formula & symmetry & case & method & remark & result & experimental value \\
\hline
Se1 V1 & P6_3/mmc, No. 194 & - & DFT-PBEsol & not the ground state & product of resistivity and electron mean free path, averaged over directions 12.24 10⁻¹⁶ Ω m²; ρ_0λ within the basal plane 20.10 10⁻¹⁶ Ω m²; ρ × λ parallel to the c axis 6.872 10⁻¹⁶ Ω m² & - \\
TiNiGe half-Heusler & - & external pressure of 3 GPa & AM05 & - & electron band mass 0.90 m_0 & - \\
C1 Hf2 N2 Zr1 & P3m1, No. 156 & - & r2SCAN+SOC & - & formation enthalpy -1.68 eV per atom & - \\
gamma-CuTi-type TiAg & - & - & revPBE & doubtful & ⟨v_F⟩ 2.719 10⁵ m/s & - \\
InAlP2 & P-4m2 & - & DFT-PBEsol & - & elastic-constant Debye temperature T_D 375.0 K & - \\
2H-SiGe & - & - & GFN1-xTB (tight binding) & - & electron band mass 0.26 m_0 & - \\
Ni1 Ru1 & R-3m, No. 166 & - & optB88-vdW & - & calculated E_g 0.00 eV & - \\
Al2 Be1 C2 & P-3m1, No. 164 & - & WC & - & calculated E_g 1.04 eV & - \\
Ba2 H1 N1 & R-3m, No. 166 & under biaxial strain of +1% in the (0001) plane & DFT-PBEsol & - & calculated E_g 0.96 eV & - \\
Ga2AlN3 & I-4m2 & on the lattice of In2AlN3 & rSCAN & - & calculated lowest direct bandgap 1.511 eV & Ga2AlN3 (alloy, P63mc): band gap 4.09 eV (film, photoluminescence peak) \\
AlB2-type NbB2 & P6/mmm, No. 191 & +2% biaxial (11-20) strain at constant perpendicular cell length & DFT-PBEsol & - & nearest-neighbor distance averaged over all atoms 2.017 Å; minimum first-shell coordination distance d_min of Nb 2.458 Å; distance from Nb to its farthest first-shell neighbor 2.477 Å & - \\
Cs1 I4 K3 & Pm-3m, No. 221 & - & DFT-PBEsol & - & polycrystalline longitudinal elastic wave velocity v_l 2.362 km s⁻¹; polycrystalline transverse sound velocity 1.273 km s⁻¹; elastic-constant Debye temperature T_D 117.0 K & - \\
anti-CdI2-type Ta2C & - & - & DFT-PBEsol & - & mass per unit volume 15.21 g cm⁻³; nearest-neighbor distance averaged over all atoms 2.178 Å; unit-cell parameter a 3.095 Å; unit-cell parameter c 4.921 Å; average Ta-site bond length (3 nearest neighbors) 2.178 Å & density 15 g/cm³, a = 3.091 Å (α, hexagonal) \\
S1 Se1 Zn2 & P3m1, No. 156 & under biaxial strain of +0.8% in the (0001) plane & DFT-PBEsol & - & mean atomic volume 20.9 Å³/atom & - \\
zinc-blende GaP & F-43m & - & DFT-PBEsol & - & unit-cell parameter a 5.436 Å; mass per unit volume 4.165 g cm⁻³; nearest-neighbor distance averaged over all atoms 2.354 Å; mean separation ⟨d⟩ between gallium and its 4 closest neighbors 2.354 Å & a = 5.45 Å (cubic, 298 K), density 4.13 g/cm³ (zincblende, 300 K) \\
body-centered cubic V & - & external pressure of 4 GPa & revPBE & - & density of states N(E) averaged over approximately E_F ± 0.2 eV 1.673 states/eV per atom; ⟨v_F⟩ 4.175 10⁵ m/s; ħω_p (directional average) 8.571 eV; product of resistivity and electron mean free path, averaged over directions 3.316 10⁻¹⁶ Ω m² & V (Im-3m) at ambient pressure: plasma energy 5.2 eV \\
hcp Y & P6_3/mmc, No. 194 & under biaxial strain of -0.75% in the (11-20) plane & DFT-PBEsol & - & λ_ep 0.684; electron mean free path λ (300 K) 2.183 nm & unstrained Y (α, P63/mmc): electron–phonon coupling constant 0.3 \\
delafossite CuAlO2 & R-3m, No. 166 & - & DFT (r2SCAN) & - & Voigt–Reuss–Hill shear modulus 89.56 GPa; Young's modulus E in the Hill approximation 232.2 GPa; elastic tensor component C11 323.8 GPa; elastic tensor component C12 81.43 GPa; elastic tensor component C13 90.57 GPa & - \\
Be & P63/mmc & at 4.5 GPa & r2SCAN+D4 & - & mean atomic volume 7.6 Å³/atom & Be (P63/mmc) at ambient pressure: volume 8.11 Å³/atom (diffraction) \\
Al2AsSb & P-4m2 & - & hybrid DFT (HSE06) & - & calculated lowest direct bandgap 1.323 eV & - \\
Nb1 Ru2 & I4/mmm, No. 139 & constrained to the MoRu2 lattice & DFT (r2SCAN) & - & ρ_0λ within the basal plane 5.917 10⁻¹⁶ Ω m²; ρ × λ parallel to the c axis 12.94 10⁻¹⁶ Ω m² & - \\
zincblende SiC & - & under uniaxial strain of +2% in the [001] direction, other dimensions fixed & HSE06@PBE & - & calculated E_g 2.16 eV & unstrained SiC (β (cubic, diamond-type), F-43m): band gap 2.2 eV \\
Ge1 O4 Si1 & Cmmm, No. 65 & constrained to the SnSiO4 lattice & DFT-PBE & - & directionally averaged hole effective mass (harmonic mean) 1.487 m_0 & - \\
Al3 B1 N2 P2 & P-4m2, No. 115 & - & hybrid DFT (HSE06) & - & calculated E_g 1.13 eV & - \\
O2 Rb1 & I4/mmm, No. 139 & - & DFT-PBEsol & - & density of states N(E) averaged over approximately E_F ± 0.2 eV 1.830 states/eV per atom; ⟨v_F⟩ 1.092 10⁵ m/s; Voigt–Reuss–Hill shear modulus 7.64 GPa; Young's modulus E in the Hill approximation 20.82 GPa; elastic tensor component C11 36.87 GPa; elastic tensor component C12 27.69 GPa & - \\
Ag2 Si2 Sr1 & I4/mmm, No. 139 & - & DFT-PBEsol & - & elastic tensor component C33 152.7 GPa; elastic tensor component C44 57.24 GPa; ν_VRH 0.256; polycrystalline longitudinal elastic wave velocity v_l 4.946 km s⁻¹; polycrystalline transverse sound velocity 2.831 km s⁻¹; elastic-constant Debye temperature T_D 347.5 K & - \\
RuO2 & P42/mnm & -0.5% uniaxial strain along [001] & DFT (LDA) & - & density of states N(E) averaged over approximately E_F ± 0.2 eV 0.570 states/eV per atom; energy relative to the unstrained structure 0.369 meV/atom; uniaxial stress (tension positive) -2.165 GPa & - \\
Hg1 O2 Sr1 & R-3m, No. 166 & - & DFT (r2SCAN) & - & unit-cell parameter a 3.840 Å; unit-cell parameter c 19.18 Å; mass per unit volume 6.514 g cm⁻³; nearest-neighbor distance averaged over all atoms 2.119 Å; minimum first-shell coordination distance d_min of Sr 2.527 Å; distance from Sr to its farthest first-shell neighbor 2.527 Å & - \\
wurtzite ZnS & - & -3% biaxial (0001) strain at constant perpendicular cell length & PBEsol+D3 & - & directionally averaged hole effective mass (harmonic mean) 0.441 m_0; energy relative to the unstrained structure 24.32 meV/atom; mean in-plane stress (negative in compression) -6.921 GPa & unstrained ZnS (P63mc): hole mass 0.49 m_e (in the basal plane, top) \\
VTaC2 & P-6m2 & - & DFT-PBEsol & - & mean atomic volume 11.7 Å³/atom & - \\
Ge1 Mo1 Si1 & P4/nmm, No. 129 & - & DFT (r2SCAN) & - & bulk modulus 193 GPa & - \\
hcp Zn & P6_3/mmc, No. 194 & - & PET-OMAD-S (machine-learned potential) & without LO-TO splitting & highest phonon wavenumber at q = 0 (without LO–TO splitting) 162 cm^-1 & highest zone-centre phonon 4.57 THz (hcp, 80 K, Γ3+ mode) \\